When O replacing Cl in Cu3TeS3Cl (No. 160) ((0001)-oriented, in-plane biaxial strain of +0.8%, 1 of 4 sites doped) is calculated with PBE, the unit-cell edge length a is 7.497 Å, the lattice constant c is 10.02 Å, the average nearest-neighbor distance at the 3-coordinate dopant site is 1.983 Å and the change in average atomic volume is -2.355 %.

We ran PBEsol on Sc2GaAl3N6 (Cm) and found that its unit-cell edge length a is 11.66 Å, its lattice constant b is 3.253 Å and its lattice constant c is 7.643 Å.

When MoSTe (No. 8) is calculated with rVV10, the unit-cell edge length a is 13.94 Å, the lattice constant b is 3.406 Å, the lattice constant c is 10.13 Å, the volumetric mass density is 6.208 g cm⁻³, the avg. NN distance rNN is 2.536 Å and the ∠(a, c) of the conventional cell is 121.5 degrees.

When ordered Al0.25Ga0.75Sb (No. 215) is calculated with r2SCAN, the unit-cell edge length a is 6.148 Å.

We ran PBE on Al2SbP (P-4m2) and found that its unit-cell edge length a is 4.140 Å and its lattice constant c is 5.877 Å.

When ordered PdSe1.5S0.5 (No. 4) is calculated with rVV10, the unit-cell edge length a is 5.849 Å, the lattice constant b is 7.558 Å, the lattice constant c is 5.946 Å and the ∠(a, c) of the conventional cell is 90.30 degrees.

As measured, HMnO2 (P21/c) has a = 5.3, b = 5.278, c = 5.307 Å (on the paper's own axes). When gamma-HMnO2 is calculated with r2SCAN, the unit-cell edge length a is 5.286 Å, the lattice constant b is 5.272 Å and the lattice constant c is 5.328 Å.

When Si substituting for As in LiAsF6 (R-3) (1 in 4) is calculated with r2SCAN, the unit-cell edge length a is 4.882 Å, the lattice constant c is 12.98 Å, the average nearest-neighbor distance at the 6-coordinate dopant site is 1.686 Å and the change in average atomic volume is -0.458 %.

Experiment gives HfS2 (P-3m1) a = 3.622, c = 5.88 Å (C6) and a density of 6.03 g/cm³. We ran PBE+D3(BJ) on CdI2-type HfS2 and found that its unit-cell edge length a is 3.606 Å, its lattice constant c is 5.768 Å, its volumetric mass density is 6.204 g cm⁻³, its avg. NN distance rNN is 2.541 Å and its mean separation ⟨d⟩ between sulfur and its 3 closest neighbors is 2.541 Å.

We ran PBE on P replacing O in Ba2CuO2Se (No. 123) (1 out of 8) and found that its unit-cell edge length a is 4.135 Å, its lattice constant c is 7.697 Å, its average nearest-neighbor distance at the 2-coordinate dopant site is 2.155 Å and its change in average atomic volume is 4.144 %.

When ZrNbZn2 (No. 38) is calculated with PBE, the unit-cell edge length a is 4.109 Å, the lattice constant b is 3.164 Å, the lattice constant c is 10.91 Å, the volumetric mass density is 7.372 g cm⁻³, the avg. NN distance rNN is 2.664 Å and the smallest interatomic separation is 2.507 Å.

In experiments on LaVO4 (I41/amd), a = 7.458, c = 6.542 Å (X-ray diffraction). When tetragonal LaVO4 (No. 141) is calculated with r2SCAN, the unit-cell edge length a is 7.462 Å and the lattice constant c is 6.549 Å.

When RuRh (R-3m) is calculated with PBE, the unit-cell edge length a is 2.692 Å and the lattice constant c is 13.29 Å.

When HfGeO4 (No. 65) is calculated with PBEsol, the unit-cell edge length a is 6.535 Å, the lattice constant b is 6.652 Å and the lattice constant c is 3.050 Å.

In experiments on NaF (Fm-3m), a = 4.62 Å (298 K, x-ray diffraction) and the density is 2.79 g/cm³ (villiaumite, cubic). We ran PBE on rock-salt NaF (No. 225) and found that its unit-cell edge length a is 4.696 Å, its volumetric mass density is 2.693 g cm⁻³, its avg. NN distance rNN is 2.348 Å and its mean separation ⟨d⟩ between fluorine and its 6 closest neighbors is 2.348 Å.

When ordered Sn0.5Si0.5C (No. 156) is calculated with PBEsol, the unit-cell edge length a is 3.323 Å and the lattice constant c is 16.41 Å.